{"formula": "corundum-type Ti2O3", "xc": "PBE", "volume [Å³ per atom]": 10.5, "observed": "volume = 10.53 Å³/atom (diffraction)"}
{"formula": "orthorhombic Ti2SnGeO8(001) surface", "sg": "Immm", "case": "9.8 Å thick", "xc": "r²SCAN", "surface energy [J/m²]": 0.89}